compound; symmetry; system; experiment; theory; remark; work function [eV]
rock-salt TiN; Fm-3m; (001) surface, 6.3 Å film; TiN (Fm-3m): work function 3.74 eV; GGA-PBEsol; -; 2.96
Ir1 Rh5(100) surface; C2/m, No. 12; 13.3 Å thick layer; -; GGA-PBE; -; 5.09
Nb1 Si4 W1(100) surface; C2/m, No. 12; 16.1 Å thick layer; -; GGA-PBEsol; -; 4.31
Mn3 Sn1(0001) surface; P6_3/mmc, No. 194; 6.4 Å thick layer; -; vdW-DF-C09; -; 4.40
FeSi-type rhodium monogermanide(001) surface; -; 7.3 Å thick layer; -; r²SCAN; -; 4.57
graphite (C); P63/mmc; sheet, 3 layers; C (graphene, P63/mmc): work function 4.6 eV (monolayer); rev-vdW-DF2; doubtful; 4.46
metallic silver (Ag); -; (110) surface plane, 13.2 Å thick layer; work function 4.5 eV (single crystal, (110) face); GGA-PBEsol; -; 4.23
PtSn4; Ccce; (001) surface, 13.1 Å film; PtSn4 (orthorhombic PtSn4, Ccce): work function 4.7 eV (film, (010) face, photoemission secondary electron cut-off); WC; -; 4.17
corundum-type dititanium trioxide(0001) surface; R-3c, No. 167; 7.0 Å thick layer; Ti2O3 (R-3c): work function 3.9 eV (single crystal, (10-12) face, UHV cleaved); GGA-PBEsol; -; 3.13
C54 titanium disilicide(001) surface; -; 8.5 Å thick layer; TiSi2 (Fddd): work function 3.95 eV; LDA; -; 3.95
NbCrAlC; P-6m2; (11-20) surface, 7.4 Å film; -; GGA-PBEsol; doubtful; 3.80
Hf1 N3 Zr2(110) surface; I4/mmm, No. 139; 6.8 Å thick layer; -; r²SCAN; -; 2.00
elemental iron (Fe); -; (001)-oriented slab, ~10 Å thick, outermost Fe replaced by Mn; -; GGA-PBE; -; 3.83
Ni1 Pd1 Si2(010) surface; P2_1/m, No. 11; 10.1 Å thick layer; -; r²SCAN; -; 4.85
AgInSn; Amm2; (010) surface, 6.9 Å film; -; GGA-PBE; -; 4.08
Ni1 Se1 Te1(11-20) surface; P3m1, No. 156; 7.4 Å thick layer; -; GGA-PBE; -; 4.73
Al3 Ni2 Ru1(100) surface; Cmmm, No. 65; 8.1 Å thick layer; -; r²SCAN; -; 4.91
Au1 Pd2 Sn2(11-20) surface; P3m1, No. 156; 6.7 Å thick layer; -; WC; -; 4.44
epsilon-dititanium nitride(100) surface; P4_2/mnm, No. 136; 9.9 Å thick layer; -; WC; -; 2.49
I1 P1 Zr1; -; Te(I) in a sheet, x_Te = 25%; -; GGA-PBE; doubtful; 6.31
Ag1 In3 Ni1(11-20) surface; P3m1, No. 156; 7.0 Å thick layer; -; GGA-PBEsol; -; 4.28
Ga2 Ir1 Li1(110) surface; Fm-3m, No. 225; 6.4 Å thick layer; -; r²SCAN; -; 4.42
orthorhombic indium(II) sulfide(010) surface; Pnnm, No. 58; 16.0 Å thick layer; -; WC; -; 4.37
TiPdSi2; Pmn21; (100) surface, 5.9 Å film; -; GGA-PBE; -; 4.61
As2 Co2 La1(101) surface; I4/mmm, No. 139; 3.8 Å thick layer; -; rSCAN; doubtful; 4.52
Al4 Au1 Pd1(11-20) surface; R-3m, No. 166; 6.4 Å thick layer; -; GGA-PBE; -; 4.51
MoPt2-type VNi2(100) surface; -; 3.7 Å thick layer; -; LDA; -; 4.71
Mo2 Si6 W1(001) surface; C222, No. 21; 6.6 Å thick layer; -; GGA-PBEsol; -; 4.35
WC-type niobium(III) nitride(11-20) surface; -; 4.4 Å thick layer; NbN (phase not stated): work function 3.92 eV; r²SCAN; -; 3.84
Cu2As; P4/nmm; (100) surface, 9.4 Å film; -; GGA-PBEsol; -; 4.87
tantalum(IV) carbide (TaC); -; (110)-oriented slab, ~9 Å thick; -; GGA-PBEsol; -; 4.07
C1 I1 Y1; C2/m, No. 12; two-dimensional structure, 1-layer; -; LDA; -; 4.68